First-principles data

When orthorhombic CaAg2GeF8(010) surface (space group Cmmm) (thickness t = 7.6 Å) is calculated with HISS, the ionization energy is 8.40 eV.

When rhombohedral SrCa2Zn2Ga2(11-20) surface (space group R-3m) (thickness t = 4.5 Å) is calculated with PET-OMAD-S (machine-learned potential), the surface formation energy is 0.64 J/m2.

We ran r²SCAN on tetragonal AgCu(110) surface (space group P4/mmm) (thickness t = 8.2 Å) and found that its mean nearest-neighbour distance is 2.587 Å, its vertical distance between the film's topmost and bottommost nuclei is 6.142 Å and its shortest interatomic distance d_min is 2.386 Å.

We ran GGA-PBEsol on monoclinic TiTa2W2Mo4(100) surface (space group C2/m) (thickness t = 19.2 Å) and found that its E_vac − E_F is 4.36 eV.

When a (010) slab of InAuZrTe3 (thickness t ≈ 8 Å (ordered-cell indices), Ag substitution at the outermost In sites) is calculated with HSE12s (remark: doubtful), the E_vac − E_F is 4.31 eV.

We ran DFT-LDA on monoclinic BiGaSe3(001) surface (space group P2_1/m) (thickness t = 20.0 Å) and found that its ionization energy is 4.38 eV.

We ran GGA-PBEsol on rhombohedral KSnF3 (space group R-3) (remark: without LO-TO splitting) and found that its top zone-centre optical mode is 412 cm⁻¹.

When monoclinic UCu2P2O10 (space group C2/m) is calculated with GGA-PBEsol, the a-axis length is 14.12 Å, the b lattice parameter is 5.775 Å and the cell length c is 5.039 Å. Experimentally, it has a = 14.04, b = 5.76, c = 5.028 Å (on the paper's own axes).

We ran r2SCAN+D3(BJ) on a neutral P-on-Sb antisite defect in triclinic SbP (space group P-1) (36-atom host supercell) (remark: doubtful: the cells may differ in a second way, such as a distortion that only some of them made, so their differences needn't come from the stated change) and found that its average DOS within approximately ±0.4 eV of the Fermi level is 0.137 states/eV per atom.

When the neutral Al vacancy in a sheet of NaAlP2Se6 (vs. pure elements, 40 atoms/cell) is calculated with PBEsol+D3(BJ) (remark: doubtful: it includes the strain energy of another functional's geometry), the ΔE_f is 5.21 eV.

When the (010) surface of Sr2AuN (space group P21/m) (7.8 Å film) is calculated with DFT-LDA, the ionization energy is 3.12 eV.

We ran PBEsol+U on neutral F at an interstitial site in trigonal Ba3ZrTi2O9 (space group P-3m1) (30-atom host supercell) and found that its total spin magnetic moment of the cell is 1 Bohr magnetons and its largest single-site spin moment (m_max) is 0.223 Bohr magnetons.